{"formula": "Al5P3As2", "sg": "R3m", "xc": "DFT-LDA", "formation enthalpy [eV atom⁻¹]": -0.6}
{"formula": "SnPb5Si2", "sg": "Amm2", "xc": "GGA-PBEsol", "formation enthalpy [eV atom⁻¹]": 0.4}
{"formula": "AgAlSe2", "sg": "P42/m", "xc": "PBEsol+D3(BJ)", "remark": "doubtful: it relaxed to a cell whose proportions differ from the given one's by over 8%", "formation enthalpy [eV atom⁻¹]": -0.4}
{"formula": "CdSn4Se5", "sg": "I4/m", "xc": "GGA-PBEsol", "formation enthalpy [eV atom⁻¹]": -0.4}
{"formula": "K2PdF6", "sg": "P-3m1", "xc": "SevenNet-l3i5 (machine-learned potential)", "formation enthalpy [eV atom⁻¹]": -2.1, "lab value": "formation enthalpy -2040 kJ/mol (at 298 K, by solution calorimetry)"}
{"formula": "LaPdGeC", "sg": "P4/nmm", "xc": "AM05", "remark": "doubtful: it includes the strain energy of another functional's geometry", "formation enthalpy [eV atom⁻¹]": -0.4}
{"formula": "Pb3CdTe4", "sg": "P4/mmm", "xc": "r²SCAN", "formation enthalpy [eV atom⁻¹]": -0.5}
{"formula": "NbHf2SiC4", "sg": "P3m1", "xc": "r²SCAN", "formation enthalpy [eV atom⁻¹]": -0.2}
{"formula": "BaAgAsO4", "sg": "Cmcm", "xc": "r²SCAN", "formation enthalpy [eV atom⁻¹]": -1.8}
{"formula": "CdZnGe2Sb4", "sg": "I-4", "xc": "GGA-PBEsol", "formation enthalpy [eV atom⁻¹]": 0.0}
{"formula": "MgGa2Se4", "sg": "Fd-3m", "xc": "MACE-MPA-0 (machine-learned potential)", "formation enthalpy [eV atom⁻¹]": -0.6}
{"formula": "NaLaIn2I6", "sg": "R3", "xc": "WC", "remark": "doubtful: it includes the strain energy of another functional's geometry", "formation enthalpy [eV atom⁻¹]": -1.2}
{"formula": "Zn5In2S8", "sg": "I-4m2", "xc": "r²SCAN", "formation enthalpy [eV atom⁻¹]": -0.9}
{"formula": "HfRuCoAl", "sg": "F-43m", "xc": "MACE-MPA-0 (machine-learned potential)", "formation enthalpy [eV atom⁻¹]": -0.7}
{"formula": "Ir4Ga3Zn", "sg": "P4/mmm", "xc": "GGA-PBEsol", "formation enthalpy [eV atom⁻¹]": -0.4}
{"formula": "Y3Ir2Zn", "sg": "P4/mmm", "xc": "r²SCAN", "formation enthalpy [eV atom⁻¹]": -0.7}
{"formula": "Nd2Ni2GeSi", "sg": "P-6m2", "xc": "mBEEF", "remark": "doubtful: it includes the strain energy of another functional's geometry", "formation enthalpy [eV atom⁻¹]": -0.5}
{"formula": "In2AlGaS6", "sg": "P1", "xc": "HSE", "remark": "doubtful: it includes the strain energy of another functional's geometry", "formation enthalpy [eV atom⁻¹]": -0.8}
{"formula": "Ta3Al2", "sg": "P4/mbm", "xc": "optB88-vdW", "remark": "doubtful: it includes the strain energy of another functional's geometry", "formation enthalpy [eV atom⁻¹]": -0.2}
{"formula": "Zn7S5SeTe", "sg": "R3m", "xc": "MACE-MPA-0 (machine-learned potential)", "formation enthalpy [eV atom⁻¹]": -0.4}
{"formula": "Na3TaS4", "sg": "P-43m", "xc": "SOGGA", "formation enthalpy [eV atom⁻¹]": -1.0}
{"formula": "Pt5AlSn", "sg": "P4/mmm", "xc": "DFT-LDA", "formation enthalpy [eV atom⁻¹]": -0.5}
{"formula": "CaIr2As2", "sg": "I4/mmm", "xc": "GGA-PBEsol", "formation enthalpy [eV atom⁻¹]": -0.5}
{"formula": "BaCd2O3", "sg": "P-3m1", "xc": "DFT-LDA", "formation enthalpy [eV atom⁻¹]": -1.7}
{"formula": "AgSb3", "sg": "P4/mmm", "xc": "PET-OMat-S (machine-learned potential)", "formation enthalpy [eV atom⁻¹]": 0.2}
{"formula": "TiSn2Te6", "sg": "P-31m", "xc": "HSE06+D3(BJ)", "formation enthalpy [eV atom⁻¹]": -0.3}
{"formula": "Sr5MgSe4S2", "sg": "C2/m", "xc": "PET-MAD-S 1.6 (machine-learned potential)", "formation enthalpy [eV atom⁻¹]": -2.2}
{"formula": "Sc2BiSe", "sg": "R-3m", "xc": "rev-vdW-DF2", "formation enthalpy [eV atom⁻¹]": -1.1}
{"formula": "Ta2Si3Ge5", "sg": "R3m", "xc": "HSE", "remark": "doubtful: it includes the strain energy of another functional's geometry", "formation enthalpy [eV atom⁻¹]": 0.5}
{"formula": "WTiSe3Te", "sg": "P3m1", "xc": "r2SCAN+rVV10", "remark": "doubtful: it includes the strain energy of another functional's geometry", "formation enthalpy [eV atom⁻¹]": -0.7}
{"formula": "BaCaBiTaO6", "sg": "Cm", "xc": "GGA-PBEsol", "formation enthalpy [eV atom⁻¹]": -2.6}
{"formula": "YAuCu", "sg": "I4mm", "xc": "r²SCAN", "formation enthalpy [eV atom⁻¹]": -0.6}